First-principles data

formula & symmetry & system & theory & remark & result & lab value \\
\hline
rhombohedral B2AsSb & R3m, no. 160 & point defect Sn_Sb, 1 in every 7 substituted & DFT (r2SCAN) & doubtful: it includes the strain energy of another functional's geometry & ΔE_sub 0.82 eV & - \\
tetragonal Ga3Ru & P42/mnm, no. 136 & - & PET-OMat-S (machine-learned potential) & - & formation energy -0.36 eV atom⁻¹ & - \\
monoclinic W2Ta2GeSi7 & Cm, no. 8 & point defect N_i (q = 0), 36-atom host supercell & DFT-PBEsol & - & near-Fermi-level density of states (DOS, window half-width ≈ 0.4 eV) 0.256 states/eV per atom & - \\
monoclinic Al4P2AsSb & Cm, no. 8 & (010) facet, d_slab = 4.1 Å & DFT-PBEsol & - & ionization potential 5.70 eV & - \\
tetragonal SnCaO2 & P4mm, no. 99 & - & DFT-PBEsol & - & G_VRH 11.83 GPa; VRH Young's modulus 31.77 GPa; elastic constant C11 75.87 GPa; elastic constant C12 73.50 GPa; elastic constant C13 18.80 GPa; elastic constant C33 23.48 GPa & - \\
cubic Ni16Mn6P7 & Fm-3m, no. 225 & - & DFT-PBEsol & - & a-axis length 10.84 Å & a = 11.031 Å (diffraction) \\
hcp Y & - & point defect Vac_Y (q = 0), 36-atom host supercell & DFT (r2SCAN) & - & near-Fermi-level density of states (DOS, window half-width ≈ 0.4 eV) 1.650 states/eV per atom & - \\
CaCN2 & C2/m & neutral C vacancy, under -0.5% of biaxial strain in the (0001) plane, 32-atom cell & rSCAN & doubtful & total magnetic moment per cell 2 Bohr magnetons & - \\
alpha-GeTe & - & (11-20) facet, d_slab = 16.6 Å & DFT (LDA) & - & electron affinity (EA) 4.33 eV & GeTe (R3m): electron affinity = 4.2 eV (2e+20 carriers per cm³, from Al-Al2O3-GeTe junction, tunnelling) \\
In6P5As & Cm & (010) surface, 18.8 Å film & DFT-PBEsol & - & electron affinity (EA) 4.30 eV & - \\
trigonal Al3As2Sb & P3m1, no. 156 & (11-20) facet, d_slab = 6.2 Å & r2SCAN+rVV10 & - & ionization potential 5.37 eV & - \\
Cu2O & Pn-3m & N substituting for O, 6.25% N & DFT-PBEsol & - & a-axis length 4.221 Å; avg. dopant–NN distance (4 neighbors) 1.795 Å; relative change in volume per atom -0.122 % & - \\
hexagonal MoWTe4 & P-6m2, no. 187 & point defect Vac_Te (q = 0) (next to 3 Mo), 24-atom host supercell & DFT (LDA) & - & calculated energy separation between the highest filled and lowest empty states 0.129 eV & - \\
trigonal Al3InN4 & P3m1, no. 156 & point defect Vac_N (q = 0) (site 3 of 4), supercell size: 32 atoms, reference: pure elements & PBE+D3 & doubtful: it includes the strain energy of another functional's geometry & energy of formation 5.79 eV & - \\
half-Heusler LiInSn & F-43m & (110) surface, 4.7 Å film & DFT-PBEsol & - & electron affinity (EA) 3.45 eV & - \\
AgCuS & Cmcm & (010) surface, 13.4 Å film & vdW-DF-cx & doubtful: it includes the strain energy of another functional's geometry & surface formation energy 0.67 J m-2 & - \\
trigonal Zn3S2Se & P3m1, no. 156 & point defect Cd_Zn (site 6 of 6), 1 in every 18 substituted & DFT (LDA) & doubtful: it includes the strain energy of another functional's geometry & ΔE_sub 0.63 eV & - \\
cubic CdMg3S4 & Pm-3m, no. 221 & point defect Li_i (q = 0), supercell size: 32 atoms, reference: pure elements & DFT (r2SCAN) & doubtful: it includes the strain energy of another functional's geometry & energy of formation 0.71 eV & - \\
Cr2CdSe4 spinel & - & point defect Vac_Cd (q = 0), 28-atom host supercell & DFT-PBEsol & - & total magnetic moment per cell 22 Bohr magnetons; maximum local spin moment 2.774 Bohr magnetons & - \\
rhombohedral BiSbSe2Te & R3m, no. 160 & - & TPSS & - & hole effective mass mh* harmonically averaged over directions 0.133 m₀ & - \\
1T-SnSe2 & - & 2D sheet, 1L nanosheet & HSEsol & - & electron affinity (EA) 5.17 eV & SnSe2 (P-3m1): electron affinity = 5.18 eV (n-type) \\
trigonal ZrTe2 & P-3m1, no. 164 & 2D sheet, 2L & LDA (VWN) & - & near-Fermi-level density of states (DOS, window half-width ≈ 0.2 eV) 0.327 states/eV per atom & - \\
Ti4FeCo3 & Im-3m & - & DFT-PBE & - & near-Fermi-level density of states (DOS, window half-width ≈ 0.4 eV) 0.816 states/eV per atom; spin polarization ratio near the Fermi energy 37.46 %; maximum local spin moment 0.936 Bohr magnetons; E_mix (ref. TiFe and TiCo, both Pm-3m) 1.954 meV atom⁻¹ & - \\
rock-salt ScN & Fm-3m & - & DFT-PBE & - & a-axis length 4.511 Å; density ρ 4.266 g cm⁻³; mean nearest-neighbor separation 2.256 Å; average distance between Sc and its 6 nearest neighbours 2.256 Å & a = 4.505 Å (NaCl type), density = 4.21 g/cm³ (cubic, theoretical (fully dense) density) \\